Computed values

## CuMn2S4 (space group Fd-3m), at 1.5 GPa
r2SCAN results
computed bandgap: 0.00 eV

## In4Al2N3As3 (space group Pmm2), -1% biaxial strain in the (001) plane
PBEsol results
density of states within about 0.4 eV of the Fermi energy: 0.185 states/eV per atom
average in-plane normal stress (+ tensile, − compressive): -0.879 GPa

## LiNaO (space group P4/nmm), -2.4% biaxial strain in the (001) plane
WC results
energy difference ΔE with respect to the unstrained lattice: 4.651 meV per atom
average in-plane normal stress (+ tensile, − compressive): -3.080 GPa

## ordered Cd₀.₂₅Hg₀.₂₅Zn₀.₅S (space group P3m1)
HSE06 results
computed minimum direct band gap: 1.734 eV

## ordered W₀.₅Mo₀.₅O₃ (space group Pmma)
PBE results
cell volume per atom: 14.4 Å3/atom

## ordered Cd₀.₅Zn₀.₅SnO₃ (space group R3)
PBEsol results
m_h* (harmonic average over directions): 2.459 m_e

## Mn3FeSiO7 (space group P63)
PBE+U results
a-axis length: 8.077 Å
lattice parameter c: 4.961 Å

## L12 Ni3Mn (space group Pm-3m)
r2SCAN results
cell volume per atom: 11.2 Å3/atom
observed: volume 11.60 Å³/atom (diffraction)